Computed values

Compound  Symmetry  System  Functional  Remark  Result  experiment
Cd5S3Se2  R3m, No. 160  -  GGA-PBEsol  -  theoretical largest spacing between adjacent energy levels near the Fermi level 0.623 eV; theoretical HOMO-LUMO gap 0.623 eV  -
ScGaAlN3  P3m1, No. 156  Mg-on-Sc substitution (MgSc), site fraction 1/4  GGA-PBEsol  -  theoretical largest spacing between adjacent energy levels near the Fermi level 1.617 eV; theoretical HOMO-LUMO gap 0.000 eV  -
Li2TiF6  P42/mnm  Bi substituting for Ti, 1 in 4  HSE  -  theoretical largest spacing between adjacent energy levels near the Fermi level 2.372 eV; theoretical HOMO-LUMO gap 1.256 eV; total magnetic moment per cell 1 Bohr magnetons; maximum local spin moment 0.150 Bohr magnetons  -
GaZnInO4  R3m, No. 160  -  HSE  -  theoretical largest spacing between adjacent energy levels near the Fermi level 3.019 eV; theoretical HOMO-LUMO gap 3.019 eV  GaZnInO4 (R-3m): band gap = 3.27 eV (powder, optical gap)
HCdOCl  P63mc, No. 186  -  HSE06@PBE  -  theoretical largest spacing between adjacent energy levels near the Fermi level 3.909 eV; theoretical HOMO-LUMO gap 3.909 eV  -
germanium(II) sulfide  R3m, No. 160  -  PBE0@PBE  doubtful: the step to a band edge, which was taken from another method's bands, may not hold here  theoretical largest spacing between adjacent energy levels near the Fermi level 0.447 eV; theoretical HOMO-LUMO gap 0.447 eV  GeS (phase not stated): band gap = 1.65 eV (direct)
cubic perovskite barium manganese trioxide  -  -  r2SCAN0  -  theoretical largest spacing between adjacent energy levels near the Fermi level 2.543 eV; theoretical HOMO-LUMO gap 2.543 eV; maximum local spin moment 2.638 Bohr magnetons  BaMnO3 (P63/mmc): ordered moment = 1.31 μB (for Mn, 1.7 K, neutron powder diffraction)
barium nickel tantalate  P-3m1, No. 164  neutral O vacancy (VO) (next to 2 Ta), 30-atom simulation cell  r2SCANh  -  theoretical largest spacing between adjacent energy levels near the Fermi level 2.578 eV; theoretical HOMO-LUMO gap 0.567 eV; total magnetic moment per cell 3.993 Bohr magnetons; maximum local spin moment 1.705 Bohr magnetons  -
HfTiZr2O8  I-42m, No. 121  -  HSEsol  -  theoretical largest spacing between adjacent energy levels near the Fermi level 5.132 eV; theoretical HOMO-LUMO gap 5.132 eV  -
Ga4TeSe3  P3m1, No. 156  -  PBE+D4  -  theoretical largest spacing between adjacent energy levels near the Fermi level 0.432 eV; theoretical HOMO-LUMO gap 0.432 eV  -
GeSi2N4  Cc, No. 9  -  HSE06@PBE  -  theoretical largest spacing between adjacent energy levels near the Fermi level 4.952 eV; theoretical HOMO-LUMO gap 4.952 eV  -
ZrTiSn2S8  C2/m  neutral Sn vacancy, 24-atom cell  GGA-PBEsol  -  theoretical largest spacing between adjacent energy levels near the Fermi level 0.308 eV; theoretical HOMO-LUMO gap 0.308 eV  -
InGaO3  Cm, No. 8  -  r²SCAN  -  theoretical largest spacing between adjacent energy levels near the Fermi level 1.983 eV; theoretical HOMO-LUMO gap 1.983 eV  InGaO3 (β-Ga2O3 type, C2/m): band gap = 3.3 eV (approximate)
GaB4P5  Cm, No. 8  Se-on-P substitution (SeP) (site 3 of 5), site fraction 1/15  GGA-PBE  -  theoretical largest spacing between adjacent energy levels near the Fermi level 0.420 eV; theoretical HOMO-LUMO gap 0.000 eV  -
HgZn2SeTe2  Cm, No. 8  neutral Hg-on-Se antisite (HgSe), (10-10) biaxial strain ε = +4.5% (indexed on the ordered crystal's axes), 24 atoms per cell  HSE  doubtful  theoretical largest spacing between adjacent energy levels near the Fermi level 0.413 eV  -
GeSSe  Cc  Ga substituting for Ge, 8.33% Ga  PBE+D3  -  theoretical largest spacing between adjacent energy levels near the Fermi level 1.597 eV; theoretical HOMO-LUMO gap 0.000 eV  -
InGa3N4  P3m1, No. 156  neutral N vacancy (VN) (site 2 of 4), 32-atom simulation cell  GGA-PBEsol  -  theoretical largest spacing between adjacent energy levels near the Fermi level 1.056 eV; theoretical HOMO-LUMO gap 0.000 eV  InGa3N4 (alloy, P63mc): band gap = 2.55 eV (film, 105 nm, 295 K, optical transmission)
Al3InN4  P-43m, No. 215  Sn-on-In substitution (SnIn), site fraction 1/4  HSE  -  theoretical largest spacing between adjacent energy levels near the Fermi level 3.438 eV; theoretical HOMO-LUMO gap 0.000 eV  -
alpha-PbO2-type titania  -  neutral Ti vacancy (VTi), 24-atom simulation cell  r2SCAN+rVV10  -  theoretical largest spacing between adjacent energy levels near the Fermi level 1.506 eV; theoretical HOMO-LUMO gap 0.296 eV  TiO2 (Pbcn): optical gap = 3.18 eV (nanostructure, roughly, taken as an indirect gap, at an unstated temperature, by EELS and diffuse reflectance, on a nanocrystalline powder)
Al5P4As  R3m, No. 160  S-on-P substitution (SP) (site 1 of 4), site fraction 1/12  GGA-PBE  -  theoretical largest spacing between adjacent energy levels near the Fermi level 1.302 eV; theoretical HOMO-LUMO gap 0.000 eV  -
Pb3S2Se  I4/mmm, No. 139  Cl-on-Se substitution (ClSe), site fraction 1/5  GGA-PBEsol  -  theoretical largest spacing between adjacent energy levels near the Fermi level 0.264 eV; theoretical HOMO-LUMO gap 0.000 eV  -
hafnium germanate  Cmmm, No. 65  -  GGA-PBE  -  theoretical largest spacing between adjacent energy levels near the Fermi level 1.551 eV; theoretical HOMO-LUMO gap 1.551 eV  -
LiScS2  P3m1, No. 156  As-on-S substitution (AsS) (site 6 of 6), site fraction 1/18  r2SCAN0  -  theoretical largest spacing between adjacent energy levels near the Fermi level 2.426 eV; theoretical HOMO-LUMO gap 2.426 eV; total magnetic moment per cell 1 Bohr magnetons; maximum local spin moment 0.354 Bohr magnetons  -
Na3AsSe3  P213, No. 198  -  LDA  -  theoretical largest spacing between adjacent energy levels near the Fermi level 1.929 eV; theoretical HOMO-LUMO gap 1.929 eV  -